| formula | space group | case | experimental value | functional | remark | result |
|---|---|---|---|---|---|---|
| tetragonal Nb1 P1(1 1 0) surface | I41md | 8.2 Å film | bulk Nb1 P1 (I41md): band gap 0 eV (a metal, no gap) | DFT-PBEsol | - | calculated band gap 0.00 eV |
| monoclinic S3 Se1 Sn2 | Pm | free-standing 2D crystal, 1 layer | - | PBE+D3 | doubtful | electron affinity 5.34 eV |
| trigonal Hg3 S1 Se3 Te2 Zn3 | P31m | - | - | PET-OMAD-S (machine-learned potential) | - | formation energy -0.36 eV per atom |
| tetragonal Ca1 Ge2 Mn2(1 0 0) surface | I4/mmm | 7.9 Å film | - | DFT-PBE | - | magnetic moment 0.94 μB per atom |
| trigonal Mo1 N4 Nb1 Ti2 | P3m1 | neutral nitrogen-site vacancy (VN) (next to 3 Nb and 3 Ti), 32-atom cell, from the pure elements | - | DFT-PBEsol | - | formation energy 3.68 eV |
| Mg2ZnO3 | P-3m1 | neutral Mg vacancy (site 1 of 3), 48-atom cell | - | r2SCAN0 | - | calculated gap between filled and empty levels 0.000 eV; net spin moment of the cell 2 μB; largest spin moment on one atom 0.300 μB |
| monoclinic S8 Sn1 Ti2 Zr1 | Pm | - | - | PBE+D3(BJ) | - | lattice constant a 8.233 Å; lattice constant b 3.516 Å; lattice constant c 8.433 Å; density 3.835 g/cm³; mean distance to the nearest neighbour 2.451 Å; β of the conventional cell 94.52 ° |
| TaC | F-43m | (110) surface, 5.1 Å film | TaC (Fm-3m): work function 3.7 eV (vacuum work function) | DFT-PBE | - | work function 3.83 eV |
| hexagonal Ti3Sn(0001) surface | - | 9.4 Å film | - | RPBE | - | work function 3.80 eV |
| hexagonal NbB2 | - | under +1.2% of biaxial strain in the (0001) plane | - | rev-vdW-DF2 | - | density of states within about 0.4 eV of the Fermi level 0.318 states/eV per atom |
| tetragonal In1 N2 Sc1(1 1 0) surface | P4/mmm | 9.1 Å film | - | DFT-PBEsol | - | ionization energy 3.90 eV |
| Ga1 Li2 P1 Te1 | - | thin film exposing the (110) face, about 10 Å thick (on the ordered crystal's own axes), with Cu for the outermost Li | - | DFT-PBEsol | - | work function 4.91 eV |
| alpha-Ti(0001) surface | - | 13.9 Å film | work function 4.45 eV ((0001) face) | DFT-PBE | - | work function 4.39 eV |
| C3 Si5 | - | free-standing 2D crystal | - | DFT-PBEsol | - | electron affinity 3.70 eV |
| rhombohedral Ca1 O6 Ru1 Sc1 Sr1 | R3 | - | - | SevenNet-l3i5 (machine-learned potential) | - | energy of mixing from Sr2ScRuO6 and Ca2ScRuO6 in the R-3 structure 7.233 meV/atom |
| trigonal Mo1 N2 W1 | P3m1 | sulfur on the nitrogen site (SN) (site 3 of 4), 1 in 16 | - | PET-MAD-S 1.6 (machine-learned potential) | - | substitution energy 1.41 eV |